Task: estimate the PET-OMAD-S (machine-learned potential) result for AgRh₃B₄ [Pmm2] (+0.5% uniaxial strain along [001]) (remark: doubtful: it relaxed to a cell whose proportions differ from the given one's by over 8%).
Answer: average volume per atom 10 A^3/atom

Q: What does PET-OMAD-S (machine-learned potential) give for SnPdCuAg [R3m] (at 3 GPa)?
A: The average volume per atom is 16 A^3/atom.

Q: What does WC give for LiAg [P3m1]?
A: The average volume per atom is 17 A^3/atom.
Measurements on LiAg (Pm-3m) find a volume of 15.90 Å³/atom (diffraction).

Q: What does PET-OMat-S (machine-learned potential) give for NiCoGeSi [Pmm2] (+2.4% uniaxial strain along [001]) (remark: doubtful: it relaxed to a cell whose proportions differ from the given one's by over 8%)?
A: The average volume per atom is 12 A^3/atom.

Task: estimate the LDA result for Ta3NbC4 [C2/m] (+2% biaxial strain in the (001) plane).
Answer: average volume per atom 11 A^3/atom

Task: estimate the r²SCAN+rVV10 result for ZnHg₂S₂Se [P3m1].
Answer: average volume per atom 24 A^3/atom

Q: What does WC give for Zr₂SrBaO₆ [Fm-3m]?
A: The average volume per atom is 14 A^3/atom.

Q: What does PBEsol give for BiCu [P6₃/mmc] (+3.6% uniaxial strain along [1-100])?
A: The average volume per atom is 21 A^3/atom.

Task: estimate the r2SCAN result for WSiGe [P3₂12] (+0.75% uniaxial strain along [0001]).
Answer: average volume per atom 14 A^3/atom

Q: What does PET-OMat-S (machine-learned potential) give for Nb₂AlScO₈ [C222] (+3.6% biaxial strain in the (010) plane)?
A: The average volume per atom is 13 A^3/atom.

Task: estimate the PBE+D3(BJ) result for Sn₅MgO₆ [Cm].
Answer: average volume per atom 17 A^3/atom

Task: estimate the MACE-MPA-0 (machine-learned potential) result for Sn₄STe₃ [Pm].
Answer: average volume per atom 32 A^3/atom

Task: estimate the PBEsol result for ScGaN2 [P4/mmm].
Answer: average volume per atom 10 A^3/atom

Q: What does PBEsol give for VMnBa₂O₆ [Pmm2] (-1.5% biaxial strain in the (001) plane)?
A: The average volume per atom is 12 A^3/atom.

Q: What does PET-MAD-S 1.6+D3(BJ) (machine-learned potential) give for titanium tetrabromide (TiBr₄) [C2/c] (+2.4% biaxial strain in the (001) plane)?
A: The average volume per atom is 31 A^3/atom.
As measured, unstrained TiBr4 (Pa-3) has a volume of 35.67 Å³/atom (diffraction).

Q: What does PBE give for NbSi₄C₅ [P3m1]?
A: The average volume per atom is 11 A^3/atom.

Task: estimate the PBEsol result for Cu₃AgO₂ [Cmce] (+1% uniaxial strain along [100]).
Answer: average volume per atom 14 A^3/atom

Task: estimate the PET-OMat-S (machine-learned potential) result for Nb₃W₄Ta [Cmmm].
Answer: average volume per atom 17 A^3/atom

Task: estimate the PBEsol result for Ta3CN2 [Amm2].
Answer: average volume per atom 11 A^3/atom

Q: What does PBE give for BaKI₃ [R-3]?
A: The average volume per atom is 54 A^3/atom.

Q: What does SevenNet-0+D3(BJ) (machine-learned potential) give for GaAlCu₂O₄ [P-3m1]?
A: The average volume per atom is 11 A^3/atom.

Q: What does PET-OMat-S (machine-learned potential) give for Al₂Cu₃AgTi₂ [Pm]?
A: The average volume per atom is 15 A^3/atom.

Task: estimate the rev-vdW-DF2 result for PbSiCO [P3m1].
Answer: average volume per atom 15 A^3/atom

Q: What does PBE give for MoTaN₂ [P-6m2] (at 2 GPa)?
A: The average volume per atom is 10 A^3/atom.

Q: What does PET-OMat-S+D3(BJ) (machine-learned potential) give for Al4TeSe2S [P3] (-1% biaxial strain in the (0001) plane)?
A: The average volume per atom is 25 A^3/atom.

Q: What does PET-OMat-S (machine-learned potential) give for W2Ti2Si3Ge [Pmm2] (-2% biaxial strain in the (010) plane)?
A: The average volume per atom is 15 A^3/atom.

Q: What does PBE give for B₈N₇P [Cm] (+0.8% uniaxial strain along [100])?
A: The average volume per atom is 7 A^3/atom.

Q: What does PET-OMat-S (machine-learned potential) give for MnCdO₂ [C2/m] (-0.8% uniaxial strain along [100])?
A: The average volume per atom is 13 A^3/atom.

Task: estimate the WC result for Re₂Hf [P6₃/mmc].
Answer: average volume per atom 17 A^3/atom

Task: estimate the rev-vdW-DF2 result for PbSnS2 [Cm].
Answer: average volume per atom 26 A^3/atom

Task: estimate the r2SCAN result for RuBiO₃ [R3c].
Answer: average volume per atom 12 A^3/atom

Q: What does PBE give for InSc₂YN₄ [P2/m] (+1% uniaxial strain along [001])?
A: The average volume per atom is 13 A^3/atom.